Simulation summary

compound  space group  system  functional  result  observed
HfRu3Zr2  P4/mmm, tetragonal  -  r²SCAN+rVV10  density of states within about 0.2 eV of the Fermi level 0.233 states/eV per atom  -
V2MoRe  F-43m  on the lattice of V2MoCr  MS2  density of states within about 0.2 eV of the Fermi level 0.456 states/eV per atom; mean Fermi velocity 6.122 10⁵ m/s  -
AgHf2In  P4/mmm, tetragonal  -  PBEsol  density of states within about 0.2 eV of the Fermi level 0.730 states/eV per atom; mean Fermi velocity 4.014 10⁵ m/s; shear modulus (Hill average) 49.56 GPa; Young's modulus (Hill average) 130.4 GPa; elastic constant C11 164.9 GPa; elastic constant C12 85.47 GPa  -
HfNi2Si2  I4/mmm, tetragonal  +2% uniaxial strain along [001], other dimensions held  revTPSS  density of states within about 0.2 eV of the Fermi level 0.567 states/eV per atom; energy relative to the unstrained cell 4.618 meV/atom; uniaxial stress, positive in tension 5.761 GPa  -
HfScCu  P4/nmm  on the lattice of HfTiCu  LDA  density of states within about 0.2 eV of the Fermi level 1.208 states/eV per atom; spin polarisation near the Fermi level -3.94 %; largest spin moment on one atom 0.099 μB  -
CGaW2  P6_3/mmc, hexagonal  at 4.5 GPa  HSE06  density of states within about 0.2 eV of the Fermi level 0.405 states/eV per atom  -
AuGeIn2Sr  I4mm, tetragonal  -  OFR2  density of states within about 0.2 eV of the Fermi level 0.247 states/eV per atom  -
PdPtW  Cmcm, orthorhombic  -  LDA  density of states within about 0.2 eV of the Fermi level 0.608 states/eV per atom  -
AlCu2Ru  Pmmm, orthorhombic  -  r2SCAN  density of states within about 0.2 eV of the Fermi level 0.327 states/eV per atom; mean Fermi velocity 5.341 10⁵ m/s; Drude plasma energy (mean over directions) 4.931 eV; resistivity times mean free path, ρλ (mean over directions) 13.50 10⁻¹⁶ Ω m²  -
Ag5Sn  C2, monoclinic  -  vdW-DF3-opt2  density of states within about 0.2 eV of the Fermi level 0.283 states/eV per atom  -
Ga5ScZn  P4/mmm, tetragonal  -  BEEF-vdW  density of states within about 0.2 eV of the Fermi level 0.367 states/eV per atom  -
Ba2CoCu2O2S2  I4/mmm, tetragonal  at 12 GPa  r2SCAN  density of states within about 0.2 eV of the Fermi level 0.320 states/eV per atom; spin polarisation near the Fermi level -80.40 %; largest spin moment on one atom 1.967 μB  Ba2CoCu2O2S2 (I4/mmm) at ambient pressure: ordered moment = 4.45 μB (for Co, powder neutron diffraction)